monoclinic Cu₂PbSiSe₂Te₂ [#5]; HSE06 (remark: without LO-TO splitting); highest Γ-point phonon frequency: 396 cm^-1
rhombohedral AlSc₂Bi₂N₅ [#160]; BEEF-vdW; heat of formation: -0.47 eV/atom
Sc3CuO6 [P-1]; LDA+U; calculated bandgap energy: 0.69 eV
cubic Ni₄CoZr [#216], P = 2.5 GPa; EAM (force field); volume per atom: 12.0 Å3/atom
Zr2N2O [I4/mmm]; PBEsol (remark: doubtful); electron band mass: 0.32 m_0
tetragonal Sc₂Y₂CSb₂ [#139]; PBEsol; volume per atom: 21.8 Å3/atom
monoclinic Cd₂Zn₄Te₅Se [#8]; BLYP; directionally averaged hole effective mass (harmonic mean): 0.183 m_0
tetragonal Ga₂PdV [#123], fixed VNiGa₂ cell; LDA; calculated bandgap energy: 0.00 eV
cubic AgLi [#227]; PET-OMAD-S (machine-learned potential); heat of formation: -0.14 eV/atom
quaternary Heusler MnCoNiSn [F-43m]; SCAN; DOS within ~0.2 eV of E_F: 0.233 states/eV per atom; mean carrier speed at the Fermi energy: 7.635 10⁵ m/s; degree of spin polarisation around E_F: 35.83 %; largest on-site spin moment: 3.833 Bohr magnetons
tetragonal MnCoCaGe₂ [#119]; r²SCAN (remark: doubtful); volume per atom: 17.4 Å3/atom
trigonal Pt₂HfO₆ [#162]; r²SCAN (remark: doubtful); electron band mass: 0.80 m_0
hexagonal niobium monosulfide (NbS) [#187]; PBEsol+DMFT; max. long-lived d moment (PM state): 0.112 Bohr magnetons; maximum instantaneous local moment of a d shell: 1.718 Bohr magnetons; ratio of the quasiparticle effective mass to the band mass: 1.117
Sc2Se3 [Pnma], +4.5% biaxial strain in the (001) plane, other dimensions held; HSE06; calculated bandgap energy: 1.21 eV; vs measured: unstrained Sc2Se3 (Fddd): band gap = 2.13 eV
tetragonal LaPtGe₂Al [#107]; r²SCAN; ρ_calc: 8.339 g/cm^3; mean distance to the closest neighbouring atom: 2.643 Å; unit-cell parameter a: 4.508 Å; c-axis length: 9.923 Å; average Al-site bond length (5 nearest neighbors): 2.607 Å
MgScIrPt [F-43m]; HSE12s; mean carrier speed at the Fermi energy: 5.087 10⁵ m/s
cubic AuMoZr₂ [#225], +1% (001) biaxial strain; HISS; calculated bandgap energy: 0.00 eV
orthorhombic InAgNi₄ [#65]; PBEsol; ρ_calc: 9.870 g/cm^3; mean distance to the closest neighbouring atom: 2.490 Å; unit-cell parameter a: 3.889 Å; b-axis lattice constant: 10.21 Å; c-axis length: 3.878 Å; average Ni-site bond length (12 nearest neighbors): 2.608 Å
tetragonal InV₂ [#139], -1.5% axial strain in the [001] direction; r²SCAN; electrical resistivity at 300 K: 16.4 micro-ohm cm
MgO [P3m1]; r²SCAN (remark: without LO-TO splitting); highest Γ-point phonon frequency: 680 cm^-1; vs measured: MgO (rocksalt, Fm-3m): highest zone-centre phonon = 396.5 cm⁻¹ (single crystal, 295 K, infrared reflectance)
Ni3C [R-3c], +2.4% biaxial strain in the (0001) plane, other dimensions held; MACE-MPA-0 (machine-learned potential); strain energy: 15.23 meV/atom; half-trace of the in-plane stress tensor (compression negative): 9.714 GPa
cubic IrRuTiMg [#216], +2% (111) biaxial strain; PBEsol; lowest optical phonon frequency at Γ (imaginary shown as negative): 149.9 cm^-1
orthorhombic MoTiV₂S₈ [#25]; HSE06+D3(BJ); heat of formation: -1.15 eV/atom
orthorhombic ZrAsSe [#71]; MACE-MPA-0 (machine-learned potential); G_Hill: 49.91 GPa; isotropic Young's modulus in the Voigt–Reuss–Hill (VRH) scheme: 123.1 GPa; Voigt-Reuss-Hill Poisson ratio ν_VRH: 0.234; speed of sound (longitudinal, polycrystalline): 4.718 km/s; v_t (polycrystal): 2.781 km/s; Debye temperature from elastic constants: 332.4 K